Simulation summary

SrLaOs2N4 (space group P4/mmm, #123) was studied in DFT (r2SCAN), where its intrinsic resistivity at 300 K equals 10.0 μΩ-cm.
Within DFT (r2SCAN), NaLiBe2F6 (space group P43212) is found to have a mass density of 2.46 g/cm^3, a decomposition energy (negative if stable) of 34 meV/atom and a crystal binding energy relative to isolated atoms of 4.89 eV per atom.
Experiment gives Y3Co (Pnma) a band gap of 0 eV (a metal, no gap). Within DFT (r2SCAN), Y3Co (space group Pnma, #62) is found to have a calculated electronic band gap of 0.00 eV.
ScNi (space group Pm-3m, #221) was studied in DFT (PBEsol), where its mass density equals 5.66 g/cm^3 and its N(EF) equals 0.67 per eV per atom.
Within DFT (r2SCAN), Ti2Sb (space group I4/mmm, #139) is found to have a largest atomic magnetic moment of 0.58 Bohr magnetons, a net magnetization of 0.00 T and a magnitude of the spin polarization at the Fermi level of 0.0 %.
As measured, Ca4PtO6 (R-3c) has a volume of 12.87 Å³/atom (296 K, diffraction). Ca4PtO6 (space group R-3c, #167) was studied in DFT (r2SCAN), where its atomic volume equals 12.8 A^3/atom.
Within r2SCAN+rVV10, from the Fermi surface, Lu2ZrSb2 (space group P4/nmm, #129) is found to have an average plasma frequency ωp of 2.59 eV.
Lu2Al (space group Pnma, #62) was studied in r2SCAN+rVV10, where its formation energy from the elements equals -0.33 eV per atom.
Within DFT (r2SCAN), Na2TlBO3 (space group P21/m) is found to have a net spin moment of 0.00 μB per atom.
Lu5Ir3 (space group P63/mcm) was studied in r2SCAN+rVV10, where its formation energy from the elements equals -0.87 eV per atom.
Li2CdSb (space group Fm-3m, #225) was studied in DFT (r2SCAN), where its rms Fermi velocity equals 11.70 10⁵ m/s.
Within an independent-particle absorption spectrum (r2SCAN, shifted to HSE06's gap), Ba2(O2)F2 (space group C2/m) (gap: HSE06, wavelength: 589, thickness: 500) is found to have an Abbe number of 53.5.